First-principles data

compound & space group & system & functional & remark & result & observed \\
\hline
B1 cesium chloride & - & - & GGA-PBEsol & - & Voigt–Reuss–Hill shear modulus 6.71 GPa; polycrystalline Young's modulus (Hill) 17.48 GPa; energy relative to the CsCl-type phase -13.51 meV per atom; VRH Poisson's ratio 0.303; longitudinal sound velocity v$_{l}$ (polycrystalline) 2.642 km s⁻¹ & CsCl (CsCl structure, Pm-3m): longitudinal speed of sound = 2.839 km/s (polycrystal, derived from elastic constants and density, VRH average); CsCl (CsCl type, Pm-3m): Poisson's ratio = 0.265 (286 K, Hill average from single-crystal constants, ultrasonic pulse); CsCl (cubic, Pm-3m): shear modulus = 10 GPa (293 K, polycrystal average from single-crystal data), Young's modulus = 25 GPa (293 K, polycrystal average from single-crystal data) \\
calcium chloride & Fm-3m, no. 225 & - & GGA-PBEsol & - & Voigt–Reuss–Hill shear modulus 14.86 GPa; polycrystalline Young's modulus (Hill) 40.04 GPa; c$_{11}$ 94.69 GPa; c$_{12}$ 18.05 GPa; c$_{44}$ 6.89 GPa & - \\
Ni$_{3}$InN & Pm-3m, no. 221 & - & PET-OMAD-S (machine-learned potential) & - & Voigt–Reuss–Hill shear modulus 68.69 GPa; polycrystalline Young's modulus (Hill) 184.3 GPa; c$_{11}$ 302.3 GPa; c$_{12}$ 139.9 GPa; c$_{44}$ 61.40 GPa; VRH Poisson's ratio 0.342 & - \\
Mo$_{2}$CSi & P-6m2, no. 187 & - & PET-OMAD-S (machine-learned potential) & - & Voigt–Reuss–Hill shear modulus 143.3 GPa; polycrystalline Young's modulus (Hill) 361.9 GPa; c$_{11}$ 387.8 GPa; c$_{12}$ 187.2 GPa; c$_{13}$ 171.9 GPa; c$_{33}$ 454.7 GPa & - \\
antifluorite lithium sulfide & Fm-3m, no. 225 & at 5 GPa & PET-OMAD-S (machine-learned potential) & - & Voigt–Reuss–Hill shear modulus 40.36 GPa; polycrystalline Young's modulus (Hill) 99.09 GPa; c$_{11}$ 110.0 GPa; c$_{12}$ 35.90 GPa; c$_{44}$ 42.74 GPa; VRH Poisson's ratio 0.228 & - \\
RuRhNiAl3 & P4mm & - & PET-OMAD-S (machine-learned potential) & - & Voigt–Reuss–Hill shear modulus 100.7 GPa; polycrystalline Young's modulus (Hill) 255.2 GPa; c$_{11}$ 284.4 GPa; c$_{12}$ 140.5 GPa; c$_{13}$ 117.2 GPa; c$_{33}$ 322.7 GPa & - \\
calcium cyanamide & R-3m, no. 166 & - & GGA-PBEsol & - & Voigt–Reuss–Hill shear modulus 19.58 GPa; polycrystalline Young's modulus (Hill) 54.03 GPa; c$_{11}$ 103.0 GPa; c$_{12}$ 38.46 GPa; c$_{13}$ 56.80 GPa & - \\
ZrSiC$_{2}$ & P3m1, no. 156 & - & GGA-PBEsol & - & Voigt–Reuss–Hill shear modulus 52.63 GPa; polycrystalline Young's modulus (Hill) 142.7 GPa; c$_{11}$ 272.0 GPa; c$_{12}$ 92.10 GPa; c$_{13}$ 132.2 GPa & - \\
TiAgGa2 & I-4m2 & - & PET-OMat-S (machine-learned potential) & - & Voigt–Reuss–Hill shear modulus 19.97 GPa; polycrystalline Young's modulus (Hill) 55.87 GPa; c$_{11}$ 109.8 GPa; c$_{12}$ 103.8 GPa; c$_{13}$ 71.80 GPa; c$_{33}$ 117.3 GPa & - \\
Cu3SbTe4 & P-43m & - & PET-OMAD-S (machine-learned potential) & - & Voigt–Reuss–Hill shear modulus 13.98 GPa; polycrystalline Young's modulus (Hill) 38.26 GPa; c$_{11}$ 62.40 GPa; c$_{12}$ 41.48 GPa; c$_{44}$ 16.98 GPa; VRH Poisson's ratio 0.368 & - \\
cubic Laves phase yttrium dialuminide & - & - & PET-OMAD-S (machine-learned potential) & - & Voigt–Reuss–Hill shear modulus 55.86 GPa; polycrystalline Young's modulus (Hill) 134.0 GPa; c$_{11}$ 156.0 GPa; c$_{12}$ 33.66 GPa; c$_{44}$ 52.57 GPa; VRH Poisson's ratio 0.200 & C11 = 171 GPa \\
TaRhRu$_{2}$ & P4/mmm, no. 123 & - & PET-OMat-S (machine-learned potential) & - & Voigt–Reuss–Hill shear modulus 118.2 GPa; polycrystalline Young's modulus (Hill) 307.2 GPa; c$_{11}$ 358.6 GPa; c$_{12}$ 205.3 GPa; c$_{13}$ 208.9 GPa; c$_{33}$ 337.8 GPa & - \\
α-GeTe & R3m & at 2 GPa & GGA-PBEsol & - & Voigt–Reuss–Hill shear modulus 40.12 GPa; polycrystalline Young's modulus (Hill) 96.91 GPa; c$_{11}$ 121.7 GPa; c$_{12}$ 23.06 GPa; c$_{13}$ 35.46 GPa & GeTe (R3m) at ambient pressure: shear modulus = 20 GPa (resonant ultrasound spectroscopy at room temperature); GeTe (rhombohedral, R3m) at ambient pressure: Young's modulus = 58.5 GPa (ceramic, 300 K, derived from ultrasonic sound velocities) \\
2H-silicon carbide & - & - & GGA-PBEsol & - & Voigt–Reuss–Hill shear modulus 185.3 GPa; polycrystalline Young's modulus (Hill) 434.9 GPa; c$_{11}$ 504.4 GPa; c$_{12}$ 110.0 GPa; c$_{13}$ 55.51 GPa & SiC (6H, P63mc): shear modulus = 194 GPa (ceramic, representative of fully dense polycrystal); SiC (α, P63mc): Young's modulus = 414 GPa (ceramic) \\
NbMo & Cmme, no. 67 & - & MACE-MPA-0 (machine-learned potential) & - & Voigt–Reuss–Hill shear modulus 68.84 GPa; polycrystalline Young's modulus (Hill) 189.3 GPa; VRH Poisson's ratio 0.375; longitudinal sound velocity v$_{l}$ (polycrystalline) 6.085 km s⁻¹; transverse elastic wave velocity in the polycrystal 2.722 km s⁻¹; Debye temperature derived from elastic moduli 356.4 K & Nb0.5Mo0.5 (alloy, bcc, Im-3m): Debye temperature = 380 K (calorimetric) \\
C15 LaRh$_{2}$ & Fd-3m, no. 227 & fixed LaPt$_{2}$ cell & PET-MAD-S 1.6 (machine-learned potential) & - & Voigt–Reuss–Hill shear modulus 35.48 GPa; polycrystalline Young's modulus (Hill) 95.35 GPa; c$_{11}$ 132.4 GPa; c$_{12}$ 86.43 GPa; c$_{44}$ 47.49 GPa; VRH Poisson's ratio 0.344 & - \\
LiScS$_{2}$ & R-3m, no. 166 & - & GGA-PBEsol & - & Voigt–Reuss–Hill shear modulus 39.97 GPa; polycrystalline Young's modulus (Hill) 97.99 GPa; c$_{11}$ 138.1 GPa; c$_{12}$ 34.31 GPa; c$_{13}$ 27.47 GPa & - \\
InGaN$_{2}$ & P3m1, no. 156 & biaxial ε$_{∥}$ = -1%, (0001) plane & GGA-PBEsol & - & Voigt–Reuss–Hill shear modulus 71.72 GPa; polycrystalline Young's modulus (Hill) 187.8 GPa; c$_{11}$ 261.9 GPa; c$_{12}$ 117.6 GPa; c$_{13}$ 98.82 GPa & - \\
WC-type zirconium monotelluride & - & - & GGA-PBEsol & - & Voigt–Reuss–Hill shear modulus 62.97 GPa; polycrystalline Young's modulus (Hill) 157.5 GPa; c$_{11}$ 144.6 GPa; c$_{12}$ 62.98 GPa; c$_{13}$ 89.20 GPa; c$_{33}$ 205.8 GPa & - \\
half-Heusler NbCoSb & F-43m & - & PET-OMAD-S (machine-learned potential) & - & Voigt–Reuss–Hill shear modulus 47.09 GPa; polycrystalline Young's modulus (Hill) 128.2 GPa; c$_{11}$ 245.3 GPa; c$_{12}$ 108.7 GPa; c$_{44}$ 36.58 GPa; VRH Poisson's ratio 0.361 & - \\
wurtzite gallium nitride & P6$_{3}$mc, no. 186 & - & GGA-PBEsol & - & Voigt–Reuss–Hill shear modulus 106.9 GPa; polycrystalline Young's modulus (Hill) 270.1 GPa; c$_{11}$ 345.2 GPa; c$_{12}$ 129.8 GPa; c$_{13}$ 94.16 GPa & shear modulus = 118 GPa, Young's modulus = 308 GPa (single crystal), C11 = 390 GPa (single crystal, 300 K), C12 = 145 GPa (wurtzite, single crystal, bulk), C13 = 106 GPa (wurtzite) \\
antifluorite lithium telluride & - & - & GGA-PBE & - & Voigt–Reuss–Hill shear modulus 18.59 GPa; polycrystalline Young's modulus (Hill) 45.04 GPa; c$_{11}$ 46.83 GPa; c$_{12}$ 15.59 GPa; c$_{44}$ 20.88 GPa; frequency of the highest optical mode at Γ in the computed cell 390.0 cm^-1 & - \\
CuPt-ordered In$_{2}$PAs & - & - & GGA-PBEsol & - & Voigt–Reuss–Hill shear modulus 29.27 GPa; polycrystalline Young's modulus (Hill) 75.66 GPa; c$_{11}$ 106.2 GPa; c$_{12}$ 41.33 GPa; c$_{13}$ 34.62 GPa; c$_{33}$ 113.7 GPa & - \\
LaVBN & P4/nmm, no. 129 & - & r²SCAN & doubtful & Voigt–Reuss–Hill shear modulus 74.59 GPa; polycrystalline Young's modulus (Hill) 190.7 GPa; c$_{11}$ 216.0 GPa; c$_{12}$ 146.1 GPa; c$_{13}$ 65.52 GPa; c$_{33}$ 305.6 GPa & - \\
TiSi2-type RuAl$_{2}$ & - & - & PET-OMAD-S (machine-learned potential) & - & Voigt–Reuss–Hill shear modulus 96.13 GPa; polycrystalline Young's modulus (Hill) 241.6 GPa; VRH Poisson's ratio 0.257; longitudinal sound velocity v$_{l}$ (polycrystalline) 6.842 km s⁻¹; transverse elastic wave velocity in the polycrystal 3.916 km s⁻¹; Debye temperature derived from elastic moduli 541.5 K & Debye temperature = 520 K (orthorhombic TiSi2 type, ceramic, from elastic constants, ultrasonic pulse echo) \\
vacancy-ordered double perovskite Rb2SnCl6 & Fm-3m & - & GGA-PBEsol & - & Voigt–Reuss–Hill shear modulus 7.03 GPa; polycrystalline Young's modulus (Hill) 17.88 GPa; c$_{11}$ 19.97 GPa; c$_{12}$ 9.63 GPa; c$_{44}$ 8.64 GPa & - \\
β-lithium nitride & - & +1.5% uniaxial strain parallel to [1-100] & GGA-PBEsol & - & Voigt–Reuss–Hill shear modulus 45.47 GPa; polycrystalline Young's modulus (Hill) 110.9 GPa; total energy per atom referenced to zero strain 0.573 meV per atom; uniaxial stress σ (positive in tension) 1.419 GPa; VRH Poisson's ratio 0.219 & - \\
BaCu$_{2}$Se$_{2}$ & I4/mmm, no. 139 & - & GGA-PBEsol & - & Voigt–Reuss–Hill shear modulus 24.74 GPa; polycrystalline Young's modulus (Hill) 65.93 GPa; c$_{11}$ 121.7 GPa; c$_{12}$ 26.54 GPa; c$_{13}$ 47.31 GPa & - \\
BaAlSiH & P3m1, no. 156 & -1.6% uniaxial strain parallel to [0001] & GGA-PBEsol & - & Voigt–Reuss–Hill shear modulus 42.54 GPa; polycrystalline Young's modulus (Hill) 101.5 GPa; c$_{11}$ 138.8 GPa; c$_{12}$ 33.08 GPa; c$_{13}$ 29.90 GPa & - \\
scheelite-type strontium molybdate & - & - & GGA-PBEsol & - & Voigt–Reuss–Hill shear modulus 33.64 GPa; polycrystalline Young's modulus (Hill) 87.31 GPa; c$_{11}$ 120.2 GPa; c$_{12}$ 61.89 GPa; c$_{13}$ 46.10 GPa & shear modulus = 33.4 GPa (Hill average from single-crystal elastic constants, ultrasonic pulse), Young's modulus = 87 GPa, C11 = 119 GPa (ultrasound velocities), C12 = 62 GPa (tetragonal, single crystal, 298 K), C13 = 48 GPa (tetragonal, single crystal, 298 K) \\
rock salt niobium carbide & - & at 2.5 GPa & PET-OMAD-S (machine-learned potential) & - & Voigt–Reuss–Hill shear modulus 138.1 GPa; polycrystalline Young's modulus (Hill) 355.0 GPa; c$_{11}$ 560.5 GPa; c$_{12}$ 133.6 GPa; c$_{44}$ 102.4 GPa; VRH Poisson's ratio 0.285 & NbC (B1, Fm-3m) at ambient pressure: shear modulus = 188 GPa (300 K); NbC (Fm-3m) at ambient pressure: Young's modulus = 580 GPa, Poisson's ratio = 0.229; NbC (rock salt, Fm-3m) at ambient pressure: C11 = 620 GPa (single crystal), C12 = 200 GPa (single crystal), C44 = 150 GPa (single crystal) \\
scheelite-type barium molybdate & I4$_{1}$/a, no. 88 & - & PET-OMAD-S (machine-learned potential) & - & Voigt–Reuss–Hill shear modulus 23.93 GPa; polycrystalline Young's modulus (Hill) 63.34 GPa; c$_{11}$ 91.90 GPa; c$_{12}$ 53.73 GPa; c$_{13}$ 42.76 GPa; c$_{33}$ 79.51 GPa & - \\